Within PET-OMAD-S+D3(BJ) (machine-learned potential), In3GaTe2Se2 (P3m1, No. 156) (+0.5% biaxial strain in the (0001) plane) is found to have a strain energy of 0.374 meV/atom and a mean in-plane stress (negative in compression) of 0.389 GPa.
Within GGA-PBE, AlWN2 (Imm2, No. 44) is found to have a density of states within about 0.2 eV of the Fermi energy of 0.320 states/eV per atom and a mean magnitude of the group velocity on the Fermi surface of 3.846 10⁵ m/s.
Ag2TaSbO6 (R-3, No. 148) (+1.8% shear strain between [1-100] and [0001]) was studied in HSE06@PBE, where its theoretical minimum direct band gap equals 3.438 eV.
Ta2PtNiSi4 (Pm, No. 6) was studied in GGA-PBEsol, where its formation energy per atom equals -0.48 eV/atom.
Within GGA-PBEsol, InScO3 (R3c, No. 161) (at 20 GPa) is found to have a lattice parameter a of 5.294 Å, a unit-cell edge length c of 13.68 Å, a volumetric mass density of 6.232 g/cc, a mean nearest-neighbour (NN) spacing of 2.012 Å, a minimum first-shell distance around Sc of 1.999 Å and a maximum first-shell Sc–neighbour separation r_max of 2.122 Å.
K2HgTiTe4 (I-42m) (-3% biaxial strain in the (001) plane) was studied in MACE-MPA-0+D3(BJ) (machine-learned potential), where its frequency of the lowest Γ-point optical mode (negative values denote imaginary frequencies) equals 21.91 cm-1.
Within r²SCAN+rVV10, ordered PbSe0.5Te0.5 (P2_1/m, No. 11) is found to have a theoretical minimum direct band gap of 0.817 eV. In experiments on PbSe0.5Te0.5 (alloy, Fm-3m), the band gap is 0.3 eV (300 K, optical gap).
Within DFT-LDA, Ba3C (P6_3/mcm, No. 193) is found to have a density of states within about 0.2 eV of the Fermi energy of 0.910 states/eV per atom.
Within r²SCAN, Sn2ZrTiO6 (Fm-3m) is found to have an electron effective mass of 0.26 m0.
Within HSE06@PBE, C2Si (P3m1, No. 156) is found to have a theoretical band gap of 2.23 eV.
Within PET-OMAD-S+D3(BJ) (machine-learned potential), Ga5AlP3As3 (Pm, No. 6) (+3.6% biaxial strain in the (010) plane) is found to have an atomic volume of 21.9 Å^3/atom.
Zr3GeO8 (Immm, No. 71) (+2% uniaxial strain along [010], other dimensions held) was studied in r²SCAN, where its theoretical minimum direct band gap equals 2.536 eV.